First-principles data

r2SCAN+U+rVV10 predicts that PbMnIn2I6 (R3) has an E_above_hull of 75 meV atom⁻¹, a crystal density of 5.12 g/cm^3 and a formation energy with SOC of -0.570 eV/atom. DFT (r2SCAN) predicts that tetragonal GaIr2Sr2Si (P4mm) has an imaginary dielectric function ε2 (interband only) at 0.5 eV of 2.1, an imaginary dielectric function ε2 (interband only) at 0.75 eV of 2.4, an imaginary dielectric function ε2 (interband only) at 1 eV of 15, an imaginary dielectric function ε2 (interband only) at 1.25 eV of 28, an imaginary dielectric function ε2 (interband only) at 1.5 eV of 22 and an imaginary dielectric function ε2 (interband only) at 2 eV of 12. r2SCAN+U predicts that triclinic Mo5Fe4CoSr10O30 (P1) has an average Bader volume of Sr of 15.8 Å^3, an average Bader volume of Co of 8.7 Å^3, an average Bader volume of Fe of 8.5 Å^3, an average Bader volume of Mo of 8.3 Å^3 and an average Bader volume of O of 12.7 Å^3. r2SCAN shifted to the HSE06 gap predicts that triclinic Tb2CuS2O14Te2 (P-1) has an index of refraction at 589 nm for light polarized 34° from the c-axis of 1.74, a RI at 589 nm (vibration direction 56° from b) of 1.81 and a refractive index for 589 nm light polarised at an angle of 9° to the a-axis of 1.83. r2SCAN+rVV10 predicts that rhombohedral IrLa2Te (R3m) has a bare intraband plasma frequency ħω_p of 2.70 eV, a lowest plasmon energy of 12.71 eV, an opaque-surface solar absorptance α_sol of 61 %, a luminous transmittance T_lum for a 10 nm thin film of 35 %, a width of the hyperbolic region of 0.00 eV and a ⟨ε2^inter⟩ (800–2500 nm) of 9.3. r2SCAN+rVV10 gives orthorhombic Sc2SeSBr2 (Pmm2) a CB effective mass mn* within the layers of 1.2 mₑ, a density-of-states mass of conduction electrons of 1.5 mₑ, an effective density of states at the conduction band edge at room temperature of 4.7e+19 cm⁻³, an energy offset of the second conduction band from the first of 0.09 eV, a mh of 0.64 mₑ and an in-plane mh* of 0.43 mₑ. hybrid DFT (HSE06) predicts that BeSnP2 (I-42d) has a computed bandgap of 1.6 eV. DFT (r2SCAN) predicts that V3Cr2Ru (P4/mmm) (remark: metallic, and in good metals electrons carry most of the heat) has a Pugh's ratio B/G of 1.80, a longitudinal wave velocity of 6.23 km s⁻¹, a shear-wave speed cs of 3.52 km s⁻¹, an average sound velocity of 3.92 km s⁻¹, a Debye temperature TD of 498 K and a theoretical minimum κL of 1.3 W m⁻¹ K⁻¹. DFT (r2SCAN) gives tetragonal Ga5IrRu4 (P4/mmm) a magnitude of the Ru spin magnetic moment with spin-orbit coupling of 0.09 μB and a net spin moment with SOC of 0.38 μB per formula unit. r2SCAN+rVV10 gives triclinic AuBiBr6 (P-1) an E_above_hull of 0.0 meV atom⁻¹, a cohesive energy (E_coh) of 2.41 eV/atom, a crystal density of 5.92 g/cm^3 and a formation energy with SOC of -0.459 eV/atom. DFT (r2SCAN) predicts that monoclinic Zn2NiMg8 (C2/m) has a DOS at EF of 0.32 per eV per atom. DFT (r2SCAN) gives Ba2Zn2In (Immm) a bare intraband plasma frequency ħω_p of 3.48 eV, a smallest principal Drude plasma energy ħω_p of 1.91 eV, a lowest plasmon energy of 9.40 eV, a −ε1/ε2 at 633 nm of 0.41, an opaque-surface solar absorptance α_sol of 44 % and a luminous transmittance T_lum for a 10 nm thin film of 39 %. r2SCAN+rVV10 gives Tl3Mg2PaTe6 (C2/m) an average Bader charge of Tl of 0.48 e, an average Bader charge of Mg of 1.64 e, an average Bader charge of Pa of 1.91 e and an average Bader charge of Te of -1.10 e. r2SCAN shifted to the HSE06 gap gives monoclinic RuFeTa2As2 (Pm) a nb(589 nm) of 4.96, a refractive index at 589 nm nearly normal to the bc plane of 4.96 and an index of refraction at 589 nm for light polarized 5° from the c-axis of 4.98. r2SCAN+rVV10 shifted to the HSE06 gap gives (NH4)3KCu2Cl8·4H2O (P-4) a refractive index in the long-wavelength limit of 1.64, an optical permittivity ε_opt of 2.70, a 589 nm refractive index of 1.66, a zero-frequency electronic birefringence Δn(0) of 0.030, a birefringence at 589 nm of 0.034 and an Abbe value of 39. hybrid DFT (HSE06) predicts that monoclinic Sc3Na2Cl8 (Cm) has a computed bandgap of 1.5 eV. DFT (r2SCAN) predicts that tetragonal Au2Pd5Fe (I4/mmm) has a ΔHf of -0.1 eV/atom. r2SCAN+rVV10 predicts that orthorhombic UPt3Rb2Se6 (Fmmm) has a ΔHf of -1.0 eV/atom. DFT (r2SCAN) gives Au3P (Pmmn) a principal component of the electric field gradient at the phosphorus site of 3.76 ×10²¹ V/m² and an electric field gradient asymmetry η at the phosphorus nucleus of 0.85. DFT (r2SCAN) predicts that orthorhombic Ir4Sc3P4 (Immm) has a reflectance at 450 nm of 46 %, a reflectance at 550 nm of 43 %, a reflectance at 633 nm of 41 % and a reflectance at 650 nm of 42 %. DFT (r2SCAN) predicts that orthorhombic PdIrMo2 (Pmm2) has an imaginary dielectric function ε2 (interband only) at 0.5 eV of 73, an imaginary dielectric function ε2 (interband only) at 0.75 eV of 69, an imaginary dielectric function ε2 (interband only) at 1 eV of 52, an imaginary dielectric function ε2 (interband only) at 1.25 eV of 34, an imaginary dielectric function ε2 (interband only) at 1.5 eV of 31 and an imaginary dielectric function ε2 (interband only) at 2 eV of 32. r2SCAN+rVV10 predicts that C7H9BrClNO4 (P-1) has a V/N of 11 A^3/atom. When it is measured, the volume is 11.36 Å³/atom (298 K, diffraction). DFT (r2SCAN) predicts that orthorhombic CrMo2Si (Ama2) has a V/N of 14 A^3/atom. r2SCAN+U gives monoclinic Ni3Ca2O8 (C2/m) a density-of-states mass of conduction electrons of 6.0 mₑ, an effective density of states at the conduction band edge at room temperature of 3.7e+20 cm⁻³, an energy offset of the second conduction band from the first of 0.17 eV, a mh of 3.0 mₑ, a hole density-of-states effective mass of 6.4 mₑ and an effective DOS Nv (T = 300 K) of 4.1e+20 cm⁻³. DFT (r2SCAN) predicts that TaNi4Pd (F-43m) has a magnitude of the Ni spin magnetic moment with spin-orbit coupling of 0.28 μB and a net spin moment with SOC of 0.91 μB per formula unit. r2SCAN+U gives BaCaVF6 (P-31c) a 5p-projected electron count per Ba site in the occupied bands of 5.9, a barycentre of the filled part of the Ba 5p band referenced to the valence band edge Ev of -13.25 eV, a 3d-projected electron count per V site in the occupied bands of 3.4, a barycentre of the filled part of the V 3d band referenced to the valence band edge Ev of -0.76 eV, a 2p-projected electron count per F site in the occupied bands of 5.7 and a barycentre of the filled part of the F 2p band referenced to the valence band edge Ev of -6.00 eV. DFT (r2SCAN) predicts that orthorhombic AuPt4La5 (Immm) has a computed bandgap of 0.0 eV. r2SCAN+U shifted to the HSE06 gap gives NaZnFe2(PO4)3 (P212121) a refractive index na at 589 nm of 1.75, a nb(589 nm) of 1.76 and a refractive index nc at 589 nm of 1.77. DFT (r2SCAN) predicts that monoclinic MoNb3Ta6 (P2_1/m) has an average Bader volume of Ta of 18.0 Å^3, an average Bader volume of Nb of 17.1 Å^3 and an average Bader volume of Mo of 18.5 Å^3. DFT (r2SCAN) predicts that trigonal In6IrBa2 (P-3m1) has a volume-normalised absorption cross-section of a small spherical particle in water over 400–700 nm of 19 μm²/μm³ and a volume-normalised absorption cross-section of a small spherical particle in water over 700–1350 nm of 5.0 μm²/μm³. r2SCAN+U+rVV10 shifted to the HSE06 gap gives triclinic MnHgK2Cl6 (P-1) a RI at 589 nm (vibration direction 44° from b) of 1.90, an index of refraction at 589 nm for light polarized 45° from the c-axis of 1.92 and a refractive index for 589 nm light polarised at an angle of 43° to the a-axis of 1.93. DFT (r2SCAN) gives triclinic CuK4Si2O7 (P-1) a density-of-states mass of conduction electrons of 22 mₑ, an effective density of states at the conduction band edge at room temperature of 2.5e+21 cm⁻³, a CB1–CB2 separation within the CBM spin channel of 1.47 eV, a hole density-of-states effective mass of 18 mₑ, an effective DOS Nv (T = 300 K) of 1.9e+21 cm⁻³ and an energy offset ΔE to the next same-spin valence band of 0.81 eV.